Calculated properties

DFT-PBE predicts that a NaCl-type NaBr(110) slab (film thickness 6.4 Å) has a calculated band gap of 3.39 eV. In the lab, bulk NaBr (NaCl structure, Fm-3m) shows a band gap of 7.5 eV.
MEAM (force field) gives CoNi2 in P-3m1 a volume of 11.0 Å³/atom.
DFT-HSE06 predicts that a (11-20) film of NaBiS2 (parent-cubic {110} orientation, thickness of about 8 Å, with replacement of the outermost bismuth by antimony) has a calculated smallest direct gap of 2.603 eV.
DFT (LDA) predicts that Sn substituting for Al (site 7 of 8) in Al8Se5S3 in Pm (1 in 16) (remark: doubtful: it includes the strain energy of another functional's geometry) has a substitution energy of 1.60 eV.
DFT-PBE predicts that NiZnSn2 in P-3m1, #164 has a density of states within about 0.2 eV of the Fermi level of 0.416 states/eV per atom and a mean Fermi velocity of 8.425 10⁵ m/s.
DFT-PBE predicts that ordered Sn0.5Ge0.5O2 in Cmmm, #65 has a calculated widest gap near the Fermi level of 0.668 eV and a calculated gap between filled and empty levels of 0.668 eV.
DFT-r2SCAN gives Zn2CdHg3S3Te3 in Cm a mean distance from Cd to its 4 nearest neighbours of 2.723 Å and a mean distance from Zn to its 4 nearest neighbours of 2.545 Å.
DFT-PBEsol gives Na2PdC2 in P-3m1, #164 (at a (0001) biaxial strain of -2%, indices referred to the ordered structure's axes) a lattice constant a of 4.370 Å and a lattice constant c of 5.228 Å. When unstrained Na2PdC2 (P-3m1) is measured, a = 4.464 Å (powder diffraction).
DFT-r2SCAN gives a neutral Pt-site vacancy (V_Pt) in geversite (PtSb2) (cell size N_atoms = 24) a mean outward shift of the defect site's first shell of neighbours of -0.090 Å and a largest shift of a host atom of 0.121 Å.
PBE+D3(BJ) predicts that neutral Se on the Mo site (Se_Mo) in WMoS2Se2 in P-6m2, #187 (24-atom cell, chemical potentials of the pure elements) has a defect formation energy of 5.38 eV.
MACE-MPA-0 (machine-learned potential) gives ordered TiSi0.5Ge0.5 in C2/m, #12 (remark: doubtful) a volume of 15.4 Å³/atom.
DFT-PBEsol gives a neutral interstitial H atom (H_i) in BaPbO3 in Imma, #74 (cell size N_atoms = 30) a calculated widest gap near the Fermi level of 0.227 eV and a calculated gap between filled and empty levels of 0.000 eV.
DFT-r2SCAN gives a neutral V vacancy in ZrVP in Pnma (24-atom cell) a mean outward shift of the defect site's first shell of neighbours of 0.005 Å and a largest shift of a host atom of 0.065 Å.
DFT-PBEsol predicts that a NiAs-type TiS(10-10) slab (film thickness 8.3 Å) has a work function of 3.95 eV.
DFT-PBEsol gives the (11-20) surface of In2ScAlAs4 in P3m1 (10.6 Å film) a mean distance to the nearest neighbour of 2.543 Å, a distance between the film's outermost nuclei of 9.071 Å and a shortest distance between two atoms of 2.404 Å.
DFT-PBEsol gives the (010) surface of PdSe2 in Pa-3 (6.3 Å film) (remark: doubtful: it includes the strain energy of another functional's geometry) a surface energy of 0.48 J/m2.
DFT-PBEsol predicts that a fcc Mg(001) slab (film thickness 15.8 Å) has a work function of 3.67 eV. Experimentally, Mg (P63/mmc) has a work function of 3.67 eV (average over surfaces).
DFT-PBEsol gives an Ag2CuSn(010) slab in P21/m, #11 (film thickness 6.8 Å) a mean distance to the nearest neighbour of 2.732 Å, a distance between the film's outermost nuclei of 4.922 Å and a shortest distance between two atoms of 2.633 Å.
DFT-r2SCAN predicts that a zinc-blende GaBi(110) slab (film thickness 9.0 Å) (remark: doubtful: it includes the strain energy of another functional's geometry) has a surface energy of 0.40 J/m2.
DFT-r2SCAN predicts that a (001) film of SiO2 (about 8 Å thick) has a calculated smallest direct gap of 3.145 eV.
SevenNet-l3i5+D3(BJ) (machine-learned potential) predicts that ordered SiSe0.5S1.5 in C2, #5 has a shear modulus (Hill average) of 18.69 GPa, a Young's modulus (Hill average) of 45.87 GPa, a highest zone-centre vibration of the computed cell of 513.6 cm⁻¹, an energy of mixing from SiS2 and SiSe2 in the I-42d structure of 5.303 meV/atom, a Poisson's ratio (Hill average) of 0.227 and a longitudinal speed of sound in a polycrystal of 4.286 km/s.
DFT-PBEsol predicts that a neutral Si-site vacancy (V_Si) in 2H-SiC (48-atom host supercell, Si-rich regime) has a defect formation energy of 8.28 eV.
DFT-PBEsol gives substitutional Sb on the Si site (Sb_Si) in ordered Ge0.5Si0.5O2 in P21/c, #14 (site fraction 1/6) a lattice constant a of 5.224 Å, a lattice constant b of 4.378 Å, a lattice constant c of 5.224 Å, a mean distance from the doped site to its 6 nearest neighbours of 2.031 Å and a change in volume per atom of 5.647 %.
DFT-r2SCAN gives a (001) film of CsI (about 8 Å thick, with potassium in place of the outermost cesium) a calculated band gap of 4.46 eV.
DFT (LDA) predicts that the (11-20) surface of Hg3SeTe2 in P3m1 (9.0 Å film) (remark: doubtful: it includes the strain energy of another functional's geometry) has a surface energy of 0.35 J/m2.
DFT-PBEsol gives a ReCoSi2(001) slab in P21, #4 (film thickness 9.3 Å) a surface energy of 2.73 J/m2.
PET-OMAD-S (machine-learned potential) gives SrGa2Al2 in Imm2, #44 an energy of formation of -0.34 eV/atom.
WC gives substitutional Cu on the Zn site (Cu_Zn) in ordered Zn0.25Cd0.75O in P-43m, #215 (site fraction 1/4) (remark: doubtful: the run may have ended in a false, metastable or unconverged electronic or spin state) a net spin moment of the cell of 0.000 μB and a largest spin moment on one atom of 0.000 μB.
DFT-PBE gives the (010) surface of ZrGe in Pnma (7.9 Å film) a mean distance to the nearest neighbour of 2.655 Å, a distance between the film's outermost nuclei of 6.121 Å and a shortest distance between two atoms of 2.582 Å.
DFT-PBE gives a WAlBi(100) slab in I4mm, #107 (film thickness 8.8 Å) a mean distance to the nearest neighbour of 2.712 Å, a distance between the film's outermost nuclei of 7.470 Å and a shortest distance between two atoms of 2.553 Å.
DFT-PBEsol predicts that substitutional Sb on the Si site (Sb_Si) in spinel Mg2SiO4 (site fraction 1/4) (remark: doubtful) has a net spin moment of the cell of 0.374 μB and a largest spin moment on one atom of 0.079 μB.
SCAN predicts that substitutional Nb on the Ti site (Nb_Ti) (site 1 of 3) in Ti5Al2C3 MAX phase (6.67% Nb-doped) has a density of states within about 0.4 eV of the Fermi level of 0.326 states/eV per atom.